Computed values

* hexagonal PtBaLi(10-11) (P6₃/mmc): DFT (PBE) work function 2.55 eV
* tetragonal CuBa₂O₄ (I4/mmm): DFT (r2SCAN) magnetic moment 0.00 Bohr magnetons per atom
* Nb2Mo3O14 (Cm): r2SCAN+rVV10 mass density 4.61 g cm⁻³, decomposition energy (negative if stable) 29 meV atom⁻¹, crystal binding energy relative to isolated atoms 6.13 eV/atom
* Si: silicon with 3 N added and 1 Si removed, in charge state +1, structure 56c89b: PBEsol ΔE vs. initial structure -1.31 eV
* Rb3TlAs2 (Ibam): r2SCAN+rVV10 mass density 4.59 g cm⁻³, crystal binding energy relative to isolated atoms 2.28 eV/atom
* rhombohedral AlScMgO₄(10-17) (R3m): DFT (r2SCAN) surface formation energy 1.79 J m⁻²
* hexagonal La₂O₃ (P-3m1): DFT (r2SCAN) atomic volume 16.4 Å3/atom [measured: La2O3 (Ia-3): volume 18.62 Å³/atom (diffraction)]
* rhombohedral AuCsF₆ (R-3): DFT (r2SCAN) energy gain upon hole self-trapping 0.48 eV, single-particle level of the hole polaron measured from the VBM 1.02 eV